Compound, Symmetry, System, Method, Remark, Result, observed
cesium gadolinium sulfate (CsGd(SO4)2), R32, -, r2SCAN meta-GGA, -, first-neighbor distance r(S–O) 1.45 angstrom; first-neighbor distance r(Gd–O) 2.30 angstrom; first-neighbor distance r(Cs–O) 3.16 angstrom, -
La2ScIn3, P4/mmm, -, r2SCAN meta-GGA, -, magnitude of the Sc quadrupole coupling constant 4.46 MHz; highest pure quadrupole resonance frequency of scandium 0.956 MHz, -
magnesium tungstate (MgWO4), C2/c, -, r2SCAN meta-GGA, -, computed band gap 4.07 eV, "MgWO4 (wolframite, monoclinic, P2/c): band gap 4.06 eV"
Mg-V-Rh-Ir compound MgVRhIr, F-43m, -, r2SCAN meta-GGA, -, V-projected spin moment magnitude from a calculation with spin-orbit coupling 0.82 μ_B; Rh-projected spin moment magnitude from a calculation with spin-orbit coupling 0.21 μ_B; net spin magnetic moment including spin–orbit interaction 1.00 μB per formula unit, -
Ni-Pd-Cu compound NiPd2Cu6, C2/m, -, r2SCAN meta-GGA, -, N(EF) 0.36 per eV per atom, -
AuInSe2 (gold indium selenide), C2, -, r²SCAN+rVV10 shifted to the HSE06 gap, -, long-wavelength index of refraction 2.85; ε∞ 8.11; n at 589 nm 3.22; Δn(λ → ∞) 0.322; birefringence at a wavelength of 589 nm 0.435; optical absorption edge at 1 μm⁻¹ (direct transitions only) 2.44 eV, -
SbH3C2O4F6, Cc, Mössbauer hyperfine parameters of 121Sb, r²SCAN+rVV10, -, isomer shift (IS) at the Sb site relative to InSb 10.01 mm/s; Sb quadrupole coupling constant 2.38 mm/s; zz component of the Sb electric-field-gradient tensor in its principal axis system -5.43 ×10²¹ V/m²; ηQ(Sb) 0.96, -
NdYbSe3 (neodymium ytterbium selenide), Cmcm, -, r²SCAN+rVV10, "One compound that might be among its lowest competing phases, Nd4Yb11Se22 (structure by analogy, space group C2/m, with 37 atoms in its primitive cell), went uncalculated, so the energy above the hull may be too low", energy above the ground-state hull 35 meV per atom, -